Computed values

- face-centered cubic titanium: PET-OMAD-S (machine-learned potential) cell volume per atom 17 Å3/atom; vs expt.: Ti (P63/mmc): volume 17.66 Å³/atom (diffraction)
- wurtzite zinc sulfide in No. 186, pressurized to 8 GPa: PBE+rVV10L+U cell volume per atom 17 Å3/atom; vs expt.: ZnS (P63mc) at ambient pressure: volume 19.81 Å³/atom (diffraction)
- tetragonal PbTiO3 in P4mm, at 10 GPa: DFT (LDA) cell volume per atom 11 Å3/atom; vs expt.: PbTiO3 (P4mm) at ambient pressure: volume 12.68 Å³/atom (298 K, diffraction)
- zinc blende aluminum arsenide, pressurized to 2 GPa: DFT (r2SCAN) cell volume per atom 22 Å3/atom; vs expt.: AlAs (F-43m) at ambient pressure: volume 22.67 Å³/atom (diffraction)